DFT results

1. niobium tungsten molybdenum selenide (NbWMo2Se8) (space group P3m1), at 6 GPa: PBE+D3(BJ) change in volume -8.224 %
2. Co-Fe-Pt compound Co4FePt3 (space group I4/mmm), +1% biaxial strain in the (001) plane: GGA-PBE net magnetic moment 1.39 μB/atom
3. InP (indium phosphide) (space group P6_3mc), on the lattice of InAs: r²SCAN (remark: without LO-TO splitting) highest zone-center phonon frequency 290 cm-1; vs measured: unstrained InP (zinc blende (B3), F-43m): highest zone-centre phonon = 306.9 cm⁻¹ (confocal micro-Raman)
4. LiHF2 (lithium bifluoride) (space group R-3m): GGA-PBEsol lowest optical phonon at the zone centre (negative if imaginary) 161.2 cm⁻¹, mean electronic relative permittivity 1.941
5. SnO, sheet, +3% biaxial strain in its plane: GGA-PBEsol energy relative to the unstrained cell 14.01 meV/atom, mean in-plane stress, positive in tension 1.875 N/m
6. tin silicide (SnSi5) (space group P3m1): GGA-PBE (remark: without LO-TO splitting) highest zone-center phonon frequency 483 cm-1
7. ScBP2 (space group P3m1): LDA density of states at the Fermi level 0.602 states/eV per atom, mean Fermi velocity 2.575 10⁵ m/s
8. Ir-Rh compound IrRh3 (space group P-6m2): GGA-PBEsol density of states at the Fermi level 1.269 states/eV per atom
9. Cu-Ga compound CuGa2 (space group Amm2), at 1.5 GPa: GGA-PBEsol (remark: doubtful) lattice constant b 2.642 Å, density 7.008 g/cm³
10. WO3 (tungsten trioxide) (space group Pm-3m), +0.5% biaxial strain in the (001) plane: AM05 lowest optical phonon at the zone centre (negative if imaginary) -303.2 cm⁻¹
11. InSc3O6 (space group Cm): GGA-PBE mean distance from the Sc site to its first shell of neighbours 2.069 Å
12. titanium molybdenum carbide (Ti4Mo4C5) (space group Cm), +1% biaxial strain in the (010) plane: GGA-PBE density of states within about 0.4 eV of the Fermi level 0.532 states/eV per atom, energy relative to the unstrained cell 3.218 meV/atom, mean in-plane stress, positive in tension 4.266 GPa
13. magnesium indium gallium oxide (Mg3InGaO6) (space group R3m): GGA-PBE volume 12.4 Å³/atom
14. Li6ZnO4 (space group P42/nmc), +1.5% biaxial strain in the (001) plane: GGA-PBEsol theoretical smallest direct gap 3.351 eV
15. indium scandium nitride (InSc2N3) (space group P-3m1), on the lattice of YSc2N3: GGA-PBEsol theoretical smallest direct gap 1.984 eV
16. cubic perovskite yttrium orthoaluminate: GGA-PBEsol mean electron effective mass 0.45 m_e
17. antifluorite rubidium selenide (space group Fm-3m), +2.4% biaxial strain in the (110) plane, other dimensions held: PBE0@PBE theoretical band gap 3.21 eV
18. GeSi4C5 (space group P3m1): GFN1-xTB (tight binding) elastic constant C13 81.90 GPa, elastic constant C33 433.9 GPa, elastic constant C44 110.1 GPa
19. C2O10Si3 (space group C2): r²SCAN formation energy -2.16 eV/atom
20. Au-Mg compound Au3Mg2 (space group P-3m1): SevenNet-0 (machine-learned potential) volume 20.5 Å³/atom
21. Ti-W-Mo-Al compound TiWMoAl (space group F-43m): GGA-PBE density of states within about 0.2 eV of the Fermi level 1.069 states/eV per atom, mean Fermi velocity 2.408 10⁵ m/s, shear modulus (Hill average) 40.83 GPa, Young's modulus (Hill average) 114.4 GPa, elastic constant C11 205.2 GPa, elastic constant C12 186.3 GPa
22. cobalt platinum silicide (CoPt2Si6) (space group Immm): MACE-MPA-0 (machine-learned potential) (remark: without LO-TO splitting) highest zone-center phonon frequency 343 cm-1
23. Mn-Fe compound Mn2Fe3 (space group Fmmm), -2.4% uniaxial strain along [010]: MEAM (force field) volume 11.9 Å³/atom
24. B1 zirconium nitride: LDA (remark: without LO-TO splitting) highest zone-center phonon frequency 510 cm-1